compound  symmetry  system  functional  remark  result  measured
tetragonal AuRhCu2  P4/mmm  -  PET-OMAD-S (machine-learned potential)  doubtful: it relaxed to a cell whose proportions differ from the given one's by over 8%  min. optical phonon freq. at Γ (imag. as negative) 109.0 cm⁻¹  -
tetragonal LiCo2GaS4  I-42m  -  PBEsol  -  G_VRH 26.21 GPa; Young's modulus (Voigt–Reuss–Hill average) 69.09 GPa; largest on-site spin moment 1.601 μB; Voigt-Reuss-Hill Poisson ratio ν_VRH 0.318; longitudinal wave speed cL in a polycrystal 5.081 km s⁻¹; vt (polycrystal) 2.624 km s⁻¹  -
orthorhombic RuGa2  Fddd  at 3 gigapascals  PBEsol  -  min. optical phonon freq. at Γ (imag. as negative) 83.45 cm⁻¹  -
tetragonal SiW  P4/nmm  -  PET-OMat-S (machine-learned potential)  without LO-TO splitting  top zone-centre optical mode 382 cm⁻¹  -
tetragonal HfNi2Cu  I4/mmm  -  r2SCAN  -  phonon-limited basal-plane resistivity at 300 K 13.19 μΩ-cm; phonon-limited resistivity along the c axis at 300 K 9.867 μΩ-cm; electron-phonon interaction constant lambda 0.202; electronic mean free path at T = 300 K 11.63 nm  -
B20 NiSi  -  +1.2% axial strain in the [001] direction  PBEsol  -  theoretical electronic band gap 0.00 eV  unstrained NiSi (Pnma): band gap 0 eV (a metal, no gap)
Y2LuAlO6  R-3  -  PBEsol  without LO-TO splitting  top zone-centre optical mode 680 cm⁻¹  -
trigonal HgGaBr  P3m1  -  vdW-DF-cx  doubtful: the gap is so narrow that the bands may be crossed or inverted  theoretical minimum direct band gap 1.467 eV  -
rhombohedral CsLaSeTe  R3m  -  PBEsol  -  bulk modulus B0 30 GPa  -
triclinic PTeS2  P1  -  rVV10  -  mean atomic volume 29.1 Å³ per atom  -
cubic Ti3TaC  Pm-3m  -  r2SCAN  -  ρ_calc 7.460 g/cm3; mean nearest-neighbor separation 2.282 angstrom; a-axis lattice constant 4.216 angstrom; average distance from the C site to its 6 nearest neighbors 2.108 angstrom  -
θ-Al2O3  C2/m  -  HSE06  -  theoretical minimum direct band gap 6.889 eV  Al2O3 (sapphire, R-3c): band gap 9.0 eV
MgCd4ZnTe6  P3m1  -  r2SCAN  -  directionally averaged hole effective mass (harmonic mean) 0.290 m_0  -
KCaBN2  I-4m2  -  PET-MAD-S 1.6 (machine-learned potential)  -  mean atomic volume 20.6 Å³ per atom  -
tetragonal Mg2LiNi  P4/mmm  -  r2SCAN  -  mean atomic volume 15.7 Å³ per atom  -
rhombohedral SrNiCuGa  R3m  -  PBEsol  -  ρ(300 K) 11.7 μΩ-cm  -